HSE06 hybrid DFT predicts that Th3O4Se2 [I4/mmm] has a calculated band-gap energy of 2.03 eV. VASP (PBEsol with hybrid band edges) gives 4H-SiC:Al ([Al] = 10^18.65 cm⁻³, growth temperature 1700 °C, anion share 1) a log₁₀ of the free-hole density nh in cm⁻³ of 16.36, a log10 of the number of compensating elementary charges per cm³ of 14.53 and a supersaturation in energy terms of -0.687 eV. r2SCAN meta-GGA gives Rb4MgCdO4 [I222] an optical dielectric constant calculated with r2SCAN of 3.17. r2SCAN meta-GGA gives cubic rhenium trioxide a ΔEf of -1.76 eV/atom. Experimentally, it has a formation enthalpy of -605 kJ/mol. r2SCAN meta-GGA gives Ag11Sb (silver antimonide) [C2/m] a density of 10.01 g/cc, an energy above the convex hull of competing phases of 27 meV per atom, a cohesion energy of 2.81 eV/atom and a DOS(EF) of 0.25 per eV per atom. r²SCAN+rVV10 gives defect chalcopyrite cadmium thiogallate [I-4] a cell volume per atom of 22.4 Å3/atom. In the lab, it shows a volume of 22.37 Å³/atom (diffraction). r²SCAN (on a learned potential's structures, which DFT didn't relax again where its forces were small, with any size correction from that potential's own relaxations) gives Hg4SF6 [Fd-3m] (ion: F, by: vacancy, directions: 3) a 3D percolation barrier for vacancy-mediated F migration of 0.34 eV. DD-r²SCANH with spin-orbit coupling predicts that TaO(AsO4) [Pnma] has a DD-r²SCANH Eg(min. direct) − Eg(fundamental) of 0.00 eV. VASP (PBE) predicts that the singly negative NV centre with back-site tin in zinc-blende SiC subjected to a lattice strain of (0, +1, −1) percent has a D value of 1427 MHz, a contact hyperfine parameter a for ¹³C on site C1 of 58.1 MHz and a carbon-13 dipolar hyperfine constant b at the C1 site of 21.7 MHz. r²SCAN+rVV10 predicts that the (001) surface of PbLaCuS3 [Pnma] (against: CdTe) has a semi-local DFT ionization potential (IP) of 5.12 eV and a depth of the conduction band minimum below the vacuum level in semilocal DFT of 3.41 eV. r2SCAN meta-GGA predicts that the Mg-Ir-Al compound Mg2Ir2Al [I4/mmm] has a net magnetic moment μ of 0.00 μ_B/atom. r2SCAN meta-GGA gives NiH [Fm-3m] a cell volume per atom of 6.2 Å3/atom.